GGA-PBEsol predicts that Heusler YbAu2In (under biaxial strain of -1.5% in the (111) plane) has a cell length a of 6.793 Å, a D_calc of 14.46 g cm⁻³, an average nearest-neighbor distance ⟨dNN⟩ of 2.918 Å, a minimum first-shell distance around Au of 2.914 Å, a longest Au bond length in the first coordination shell of 3.022 Å and a strain along the (111) plane normal of 1.446 %. In experiments on unstrained YbAu2In (Fm-3m), a = 6.86 Å.
GGA-PBE gives SiC in P3m1 an electron effective mass of 0.35 m_e. In the lab, SiC (α, wurtzite, P63mc) shows an electron mass of 0.6 m_e.
GGA-PBE predicts that NaAuO in Cmme (constrained to the InAuO lattice) has a theoretical direct gap Eg,dir of 1.577 eV.
GGA-PBEsol predicts that LuNbC2 in R-3m (remark: doubtful) has a c lattice constant of 16.27 Å.
HSE predicts that LaScO3 in P3m1 (at 8 GPa) has a theoretical direct gap Eg,dir of 5.579 eV. Measurements on LaScO3 (Pnma) at ambient pressure find a band gap of 6.0 eV (onset of optical conductivity).
GGA-PBEsol predicts that Zn3Sb2O8 in C2/c (remark: doubtful: it includes the strain energy of another functional's geometry) has an enthalpy of formation of -1.29 eV per atom.
GGA-PBE predicts that HfTi3O8 in Cm (at 20 GPa) has a theoretical direct gap Eg,dir of 2.929 eV.
GGA-PBE gives Ge7Si3 in R3m (+1.5% [0001] uniaxial strain) (remark: doubtful: the gap is so narrow that the bands may be inverted) an electron effective mass of 0.13 m_e.